Q: What does PBE give for rhombohedral FeCo3O8 (R-3, No. 148)?
A: The magnetization M is 0.2 μ_B/atom.

Task: estimate the PBEsol result for tetragonal potassium tetrafluoronickelate (K2NiF4) (I4/mmm, No. 139).
Answer: magnetization M 0.3 μ_B/atom

Task: estimate the PBEsol result for CoTi (Pm-3m).
Answer: magnetization M 0.4 μ_B/atom

Task: estimate the r2SCAN result for a free-standing 2D crystal of Ca2FeO3Cl (isotropic in-plane strain of +2%).
Answer: magnetization M 0.7 μ_B/atom

Task: estimate the PBE+U result for monoclinic Ba2VGa3O8 (P2_1, No. 4).
Answer: magnetization M 0.1 μ_B/atom

Task: estimate the PBE+U result for RbK2Fe3F9 (P63/mmc).
Answer: magnetization M 0.5 μ_B/atom

Task: estimate the HSE03 result for rhombohedral LaYCr2O6 (R3, No. 146).
Answer: magnetization M 0.0 μ_B/atom

Q: What does rSCAN give for orthorhombic lead iron tantalate (Pb2FeTaO6) (Pmm2, No. 25) (+2% (010) biaxial strain) (remark: not the ground state)?
A: The magnetization M is 0.5 μ_B/atom.

Q: What does PBEsol give for tetragonal CdMnTe2 (P4/mmm, No. 123) (remark: not the ground state)?
A: The magnetization M is 1.2 μ_B/atom.

Q: What does PBE give for cubic cerium antimonide (CeSb) (Fm-3m, No. 225)?
A: The magnetization M is 0.4 μ_B/atom.
In experiments on it, the saturation moment per atom is 1 μB (field-aligned paramagnetic phase above the 1/3 plateau, single crystal, SQUID magnetometry).

Task: estimate the PBE result for Fe4RhCo3 (P4/mmm).
Answer: magnetization M 2.2 μ_B/atom

Task: estimate the r2SCAN result for tetragonal CaAgCoAs2 (I-4m2, No. 119) (-1.5% (001) biaxial strain).
Answer: magnetization M 0.0 μ_B/atom

Task: estimate the PBE result for CoCu2Al (R3m).
Answer: magnetization M 0.3 μ_B/atom

Task: estimate the SCAN result for full-Heusler MnNi2Ge (pressurized to 10 GPa).
Answer: magnetization M 1.1 μ_B/atom

Q: What does PBE give for monoclinic VCrSe2 (C2/m, No. 12) (+2.4% [010] uniaxial strain)?
A: The magnetization M is 0.0 μ_B/atom.

Task: estimate the MS2 result for hexagonal Hf3Co3Ge2Si (P-62m, No. 189) (remark: doubtful).
Answer: magnetization M 0.3 μ_B/atom

Q: What does PBEsol give for trigonal Mn2Sb2O5 (P-3m1, No. 164)?
A: The magnetization M is 1.1 μ_B/atom.

Task: estimate the r2SCAN result for monoclinic Li4Ti5Fe3O16 (Cm, No. 8).
Answer: magnetization M 0.1 μ_B/atom

Task: estimate the r2SCAN result for NiCr2O4 (Fd-3m).
Answer: magnetization M 0.6 μ_B/atom
Measurements on NiCr2O4 (Fd-3m) find a saturation moment per atom of 0.043 μB (spinel).

Q: What does PBE give for tetragonal CrNi3Tl2Se4 (P-4m2, No. 115) (-0.5% [001] uniaxial strain)?
A: The magnetization M is 0.2 μ_B/atom.

Q: What does PW91 give for WMoZn12 (R-3m) (-4.5% biaxial strain in the (0001) plane, other dimensions held)?
A: The magnetization M is 0.0 μ_B/atom.

Q: What does PBE+U give for orthorhombic NiAl2F9 (Cmcm, No. 63)?
A: The magnetization M is 0.0 μ_B/atom.

Task: estimate the LDA result for orthorhombic FeCuBC (Amm2, No. 38) (remark: not the ground state).
Answer: magnetization M 0.0 μ_B/atom

Task: estimate the PBE+U result for cubic Ba2RhVO6 (Fm-3m, No. 225).
Answer: magnetization M 0.0 μ_B/atom